G₀W₀@r2SCAN (with r2SCAN's spin-orbit coupling added) predicts that double perovskite SnMgLa2O6 has a computed least direct gap by G0W0 with spin-orbit coupling of 6.76 eV and a computed excess of the least direct gap over the band gap by G0W0 with spin-orbit coupling of 0.21 eV.
r2SCAN+rVV10 predicts that interstitial Cu in HgCdTe2 (R3m) has a binding energy of one added Cu atom of -1.47 eV, a volume that one added Cu atom takes up of 17.7 Å³ and a change of the cell's net moment with one Cu atom added of 0.00 μB.
DFT-HSE06 gives MgO (Pm-3m) a computed band gap of 4.2 eV. As measured, MgO (Fm-3m) has a band gap of 7.8 eV.
DFT-r2SCAN gives Zn11Zr (#141) an energy of formation of -0.1 eV/atom.
DFT-r2SCAN predicts that Al2Hf5C3 (#166) has a net moment of 0.0 μB/atom.
r2SCAN+rVV10 gives PrRb2Cl5 (#62) a shear modulus of 12 GPa and a Young's modulus of 30 GPa.
r2SCAN+rVV10 gives AlMnCl6 (#1) a bulk modulus of 22 GPa.
DFT-r2SCAN predicts that Pt4NaSi4 (#97) has a volume of 18 Å³/atom.
DFT-r2SCAN gives the (11-1) surface of Fe3Pt7 (C2/m) (remark: on (11−1)) a barrier to splitting gaseous H2S in r2SCAN of 0.00 eV.
r2SCAN+rVV10 gives α-Ti2Se a shear modulus of 80 GPa and a Young's modulus of 202 GPa.
DFT-HSE06 gives AlPrO3 (#167) (remark: 4f levels left out) a computed band gap of 5.5 eV.
DFT-r2SCAN gives IrNb36Si23 (#25) a net moment of 0.0 μB/atom.
DFT-HSE06 predicts that SnBeAg2Te4 (#82) has a computed band gap of 1.1 eV.
r2SCAN+rVV10 gives Zn3MgSb3 (#148) a net moment of 0.0 μB/atom.
DFT-HSE06 gives BeZnTe2 (#122) a computed least direct gap of 2.84 eV, a computed band gap with spin-orbit coupling of 2.46 eV, a density of 5.38 g/cm³ and an energy above competing phases of 11 meV/atom.
DFT-r2SCAN predicts that Sc6S5 (#12) has an elongation of the equilibrium shape of 1, a flatness of the equilibrium shape of 1.001, a share of the equilibrium shape on its main form of face of 67 %, a mean surface energy of the equilibrium shape of 0.70 J/m², a formation energy of a 5 nm particle of -1.803 eV per atom and a sphericity of the equilibrium shape of 0.81.